| crystal | symmetry | lab value | functional | remark | volume [Å³/atom] |
|---|---|---|---|---|---|
| HgZnSnSeS3 | P1, no. 1 | - | DFT (PBEsol) | - | 25 |
| titanium dioxide-B | - | TiO2 (P42/mnm): volume 10.41 Å³/atom (diffraction) | Buckingham (force field) | - | 12 |
| ordered Mg0.25Cd0.5Zn0.25Te | I-4, no. 82 | - | DFT (PBEsol) | - | 32 |
| perovskite rubidium manganese fluoride | - | - | PET-OMat-S+D3(BJ) (machine-learned potential) | not the ground state | 16 |